Calculated properties

NiCuTe(110) surface [F-43m, No. 216], 10.2 Å thick film by HSE06 (remark: doubtful: it includes the strain energy of another functional's geometry) => specific surface energy 0.73 J m-2
CrFePd2Pt4 [P4/mmm] by MS-PBEl (remark: doubtful: it includes the strain energy of another functional's geometry) => ΔEf -0.26 eV/atom
Sr2SnO4 [Cmce], Pb substituting for Sn, 1 in 4 by HSE06 (remark: doubtful: the cells may differ in a second way, such as a distortion that only some of them made, so their differences needn't come from the stated change) => calculated largest gap near EF 3.881 eV, calculated E_LUMO − E_HOMO 3.881 eV [experimental value: undoped Sr2SnO4 (Cmce): optical gap 4.6 eV (roughly, at an unstated temperature, by optical absorption)]
Ba3SSe2 [P-3m1], neutral Se vacancy, 24-atom cell, from the pure elements by r²SCAN => E_f 5.12 eV
VW4Si10(010) surface [Fmmm, No. 69], 7.8 Å thick film by rev-vdW-DF2 => work function φ 4.58 eV
MoSi2-type Cr2Al, Ca_Cr center, 1 in every 18 substituted by r²SCAN => lattice constant a 2.984 Å, lattice parameter c 8.705 Å, doped-site bond distance d_avg, averaged over the 4 nearest neighbours 2.574 Å, volume change per atom 4.621 %
NbRh2Al3 [P4/mmm, No. 123], Hg_Al center (8-fold site), 1 in every 12 substituted by OFR2 => near-Fermi-level density of states (DOS, window half-width ≈ 0.4 eV) 0.376 states/eV per atom
Pd5AuIn4 [P4/mmm, No. 123], Li_Au center, 1 in every 4 substituted by r²SCAN+SOC => near-Fermi-level density of states (DOS, window half-width ≈ 0.4 eV) 0.319 states/eV per atom